Computed values

Cu2CdSiS2Te2 (space group C2) was studied in LDA, where its bulk modulus K equals 73 GPa.
Within PBEsol, MgCuIn (space group F4̄3m, no. 216) is found to have a bulk modulus K of 65 GPa.
Within PET-OMat-S (machine-learned potential), CaYB₄ (space group P6/mmm, no. 191) is found to have a bulk modulus K of 122 GPa.
Within r2SCAN, ScMn₂Si₂ (space group I4/mmm, no. 139) (remark: doubtful) is found to have a bulk modulus K of 130 GPa.
CsNa₂As (space group R3̄m, no. 166) was studied in PET-MAD-S 1.6 (machine-learned potential), where its bulk modulus K equals 14 GPa.
Within PET-OMat-S (machine-learned potential), CaEu₅Zn₄Ga₂ (space group I4/mmm, no. 139) is found to have a bulk modulus K of 33 GPa.
Within PBEsol, MnMoAl (space group P4/nmm, no. 129) is found to have a bulk modulus K of 200 GPa.
ordered In₀.₂Ga₀.₈As (space group I4̄m2, no. 119) was studied in PBEsol, where its bulk modulus K equals 66 GPa.
Ta₃Si₂ (space group P4/mbm, no. 127) was studied in PET-OMat-S (machine-learned potential), where its bulk modulus K equals 206 GPa.
CaScCu2Al2 (space group P-3m1) was studied in HSE06, where its bulk modulus K equals 62 GPa.
Within PET-OMAD-S (machine-learned potential), AgCuZnSiTe4 (space group I-4) is found to have a bulk modulus K of 52 GPa.
Within PBEsol, ZrTaVSi₆ (space group P2, no. 3) is found to have a bulk modulus K of 171 GPa.
Within PET-OMat-S (machine-learned potential), TaCu2 (space group P63/mmc) is found to have a bulk modulus K of 172 GPa.
BaGa₂Se₂Te₂ (space group Cccm, no. 66) was studied in PET-OMAD-S (machine-learned potential), where its bulk modulus K equals 25 GPa.
Within PBEsol, MgSiPBi (space group I2₁2₁2₁, no. 24) is found to have a bulk modulus K of 50 GPa.
In experiments on TaB2 (AlB2-type hexagonal, P6/mmm), the bulk modulus is 336.3 GPa (powder, equation of state from high-pressure X-ray diffraction). TaB2 (space group Pmmn) was studied in PBEsol, where its bulk modulus K equals 260 GPa.
Ti₃Mo₂ (space group I4/mmm, no. 139) was studied in PET-OMAD-S (machine-learned potential), where its bulk modulus K equals 138 GPa.
Within MACE-MPA-0 (machine-learned potential), SrMnSnSb (space group Cmcm) (remark: doubtful: it relaxed to a cell whose proportions differ from the given one's by over 8%) is found to have a bulk modulus K of 46 GPa.
Fr2AuCl5 (space group P4/mmm) was studied in r2SCAN (remark: doubtful: it relaxed to a cell whose proportions differ from the given one's by over 8%), where its bulk modulus K equals 11 GPa.
EuY₂O₄I (space group P4/mmm, no. 123) was studied in PBEsol, where its bulk modulus K equals 65 GPa.
HfTiNiSi₃ (space group Amm2, no. 38) was studied in PBEsol, where its bulk modulus K equals 143 GPa.
Na2PbOTe (space group P4/mmm) was studied in PBEsol, where its bulk modulus K equals 48 GPa.
Within PET-OMat-S (machine-learned potential), LuNa2GaS4 (space group I-4) is found to have a bulk modulus K of 30 GPa.
ordered Na₀.₅Li₀.₅NbS₂ (space group P3̄m1, no. 164) was studied in optB88-vdW, where its bulk modulus K equals 84 GPa.